Calculated properties

Compound  Space group  System  experiment  Theory  Remark  Result
L10 PtCo  -  +1% uniaxial deformation along [001], cell otherwise fixed  unstrained PtCo (P4/mmm): net moment 1.2 μB/atom  r²SCAN  -  net magnetic moment μ 1.22 μB per atom
calcium europium iron silicide (CaEuFe4Si4)  Cmmm  -3% biaxial strain in (010), no Poisson relaxation  -  HSE  -  net magnetic moment μ 1.80 μB per atom
URuB4  Cmmm  +3% uniaxial strain along [001]  -  DFT-LDA  -  N(E) within ~0.4 eV of EF 1.013 states/eV per atom
CsBiF4  C2  -  -  HSE  doubtful: it relaxed to a cell whose proportions differ from the given one's by over 8%  me* 1.25 m_e
Cu5MgS5Se  P3m1  +1.5% biaxial strain in (0001), no Poisson relaxation  -  MS-PBEl  -  N(E) within ~0.4 eV of EF 0.717 states/eV per atom; energy relative to the unstrained structure 2.664 meV atom⁻¹; average in-plane stress (tensile positive) 2.408 GPa
Ta7Ni  Im-3m  +2.25% biaxial strain in the (110) plane  -  r²SCAN  -  density 15.82 g/cc; nearest-neighbor distance averaged over all atoms 2.783 angstrom; shortest Ta nearest-neighbour distance 2.783 angstrom; distance from tantalum to the furthest atom in its first coordination sphere 2.873 angstrom; lattice strain perpendicular to the (110) planes -2.641 %
barium gallium niobium oxide (Ba2GaNbO6)  P4/mmm  -2.4% uniaxial deformation along [100], cell otherwise fixed  -  GGA-PBEsol  doubtful  hole effective mass (harmonic mean over directions) 1.437 m_e
lanthanum bismuth selenide (La5BiSe4)  I4/m  -  -  r²SCAN  -  mean atomic volume 30.1 Å³ per atom
intermetallic Hf2TaRu  P4/mmm  -  -  MACE-MPA-0 (machine-learned potential)  -  lowest zone-center optical phonon frequency (negative if imaginary) 85.12 1/cm
AlB4N3P2  Fmm2  -  -  rev-vdW-DF2  -  hole effective mass (harmonic mean over directions) 0.717 m_e
intermetallic AuCd4  I4/mmm  -  -  GGA-PBEsol  without LO-TO splitting  top zone-centre optical mode 124 1/cm
ZrCoZn5  P4/mmm  -  -  PBEsol+SOC  -  N(E) within ~0.2 eV of EF 0.686 states/eV per atom
ordered PtS0.2Se1.6Te0.2  P3m1  +2.25% biaxial strain parallel to (0001)  -  r2SCAN+rVV10  -  calculated VBM–CBM gap 0.00 eV
ordered Ba0.5Sr0.5O2  C2/m  12 GPa  -  GGA-PBEsol  -  compression modulus 137 GPa
intermetallic ZnTa4In5  P4/mmm  -  -  r²SCAN  -  E_form 0.18 eV per atom
intermetallic TaCo  Immm  -  -  PET-OMat-S (machine-learned potential)  -  mean atomic volume 14.5 Å³ per atom